Ca3IrO5 (Pnma) | r2SCAN meta-GGA | volume per atom 13 Å³ per atom
ScFeCaO₄ (P2₁/m) | r²SCAN+U | maximum atomic magnetic moment μ_max 3.99 μ_B | magnetic energy difference ΔE = E_other − EFM (lowest-energy other order) -34 meV per magnetic atom
NbTi₃As₅ (R3m) | the learned potential PET-MAD, at its own relaxed structure and not DFT's | equilibrium volume predicted by a machine-learned interatomic potential 18.33 Å³ per atom | MLIP formation energy (MLIP-relaxed structures) -0.840 eV/atom | MLIP energy above competing phases (MLIP-relaxed structures) 79 meV/atom
Pd2NiIn (Fm-3m), (110) surface, no spin | DFT (PBEsol) | surface energy γ 1.5 J/m^2
AlHgSiSb₃ (P3m1) | r²SCAN+rVV10 | E_form 0.1 eV/atom
RbLiHfTeO6 (R3), (2-1-13) surface | r²SCAN+rVV10 (remark: may be polar) | surface energy γ 1.3 J/m^2
Sn₂AlInMn₈Mo₂Nb₂ (P4/mmm) | r²SCAN+rVV10 | D_calc 7.87 g/cm³ | signed distance to the hull of all other phases (positive above) 58 meV/atom | cohesive energy 4.24 eV/atom | electronic density of states at the Fermi level N(EF) 0.44 per eV per atom
Mg2CrBi (Pmma) | r²SCAN+rVV10 | D_calc 5.93 g/cm³ | signed distance to the hull of all other phases (positive above) 81 meV/atom | cohesive energy 2.59 eV/atom | electronic density of states at the Fermi level N(EF) 0.31 per eV per atom
Be₂B₆O₁₁ (P1̄) | r2SCAN meta-GGA | E_form -2.6 eV/atom
Rb3Hg2 (Immm), (011) surface | r2SCAN meta-GGA (remark: perhaps lowered by a distortion) | surface energy γ 0.1 J/m^2
HfInZnN₃ (Pm) | r2SCAN meta-GGA (remark: the magnetic order is undecided) | maximum atomic magnetic moment μ_max 0.12 μ_B | μ_0M_s 0.00 T | magnitude of the spin polarization at the Fermi level 28 %
NbHfBa₂Te₆ (P1̄) | r2SCAN meta-GGA | D_calc 6.22 g/cm³ | signed distance to the hull of all other phases (positive above) 40 meV/atom | cohesive energy 4.32 eV/atom
AgCuS (Cmcm) | r²SCAN+rVV10 | volume per atom 18 Å³ per atom; vs observed: volume 18.00 Å³/atom (diffraction)
Cu2PdO3 (C2/c) | a test of r²SCAN+U's magnetic order (no splitting calculated) (remark: not an altermagnet) | HSE06 mean altermagnetic band splitting 0.000 eV
SrMg4O5 (Cmcm) | r2SCAN meta-GGA | D_calc 4.14 g/cm³ | signed distance to the hull of all other phases (positive above) 73 meV/atom | cohesive energy 5.18 eV/atom
SnHgAs₂ (I4̄2d), (103) slab | r2SCAN meta-GGA | surface energy γ 0.4 J/m^2